Calculated properties

## BiAgO2 (C2/m)
revPBE0 results
theoretical band gap Eg: 3.47 eV

## Ni (Pm-3n)
PBEsol+DMFT results
theoretical band gap Eg: 0.00 eV
observed: Ni (Fm-3m): band gap = 0 eV (a metal, no gap)

## TiCdSeO6 (P312)
r²SCAN results
theoretical band gap Eg: 1.95 eV

## TaBiBa2O6 (C2/m), +1% uniaxial strain along [001]
HSE06 results
theoretical band gap Eg: 3.48 eV
observed: TaBiBa2O6 (R-3): band gap = 3.2 eV (film, 40 nm, optical absorption)